Calculations on HfMo₂N₄Nb (P3m1) with GGA-PBEsol yield a second-order elastic constant C44 of 114.1 GPa, a Hill-averaged Poisson ratio of 0.306, a polycrystalline longitudinal elastic wave velocity vl of 7.124 km s⁻¹, a polycrystalline transverse sound velocity of 3.766 km s⁻¹ and a Debye temperature from elastic constants of 575.0 K. With MEAM (force field), we obtain for L12 Ni₃Pt (Pm3̄m) (-2% biaxial strain parallel to (110)) a volume per atom of 12 Å^3/atom. Calculations on Hf₂N₄TiZr (Cmmm) with vdW-DF-C09 (remark: doubtful: the k-mesh, or the interpolation on it, may be too coarse) yield a DOS within ~0.2 eV of EF of 0.383 states/eV per atom. With HSE, we obtain for PtRh₂Ru (I4̄m2) (uniaxially strained by +1.5% along [001]) a volume per atom of 14 Å^3/atom. Calculations on C₂CaCdN₄ (R3̄m) (2/2 superlattice) with PET-OMAD-S (machine-learned potential) yield a formation energy per atom of -0.5 eV atom⁻¹. Calculations on AgAl₃As₂Te₂ (P4̄m2) (biaxially strained by +1.6% in the (100) plane, cell otherwise fixed) with GGA-PBEsol (remark: doubtful) yield a static relative permittivity of 12. Experiment gives O8W2Zr (P213) a band gap of 4.0 eV (powder). Calculations on O₈W₂Zr (P3̄m1) with HISS yield a theoretical bandgap of 5.8 eV. With r²SCAN, we obtain for CSi₅ (Imm2) a DOS within ~0.4 eV of EF of 0.053 states/eV per atom. With r²SCAN, we obtain for GaNbO₄ (Pnc2) a lowest zone-centre optic mode frequency (negative when imaginary) of 119.2 cm^-1, a κl,avg (300 K) of 5.176 W/(m·K) and an average κL at 300 K (isotopically pure) of 5.185 W/(m·K). With GAM, we obtain for Ir₅Mo (Cmmm) (external pressure of 4 GPa) a volume per atom of 14 Å^3/atom. With r²SCAN, we obtain for Ga3AlN3As (Cm) a volume per atom of 13 Å^3/atom. Calculations on GeIn₅ (Cmmm) with r²SCAN yield a formation energy per atom of 0.1 eV atom⁻¹. With DFT-LDA, we obtain for BaPdSiZn₂ (I4mm) (shear strain of +1.5% between the [110] and [001] directions) a theoretical bandgap of 0.0 eV. Calculations on AlLiO₂ (P3m1) with GGA-PBEsol yield a theoretical bandgap of 5.7 eV. Experimentally, unstrained CdO3Si (P21/c) has a band gap of 5.1 eV (powder, 10 K, synchrotron UV-VUV luminescence excitation edge). With r²SCAN, we obtain for CdO₃Si (Ibam) (using the ZnSiO₃ cell parameters) a theoretical smallest valence-to-conduction band gap at the same k-point of 2.941 eV. Calculations on Ba₂FeLuO₆ (Fm3̄m) with GGA-PBEsol (remark: not the ground state) yield a net magnetization of 0.3 μB per atom.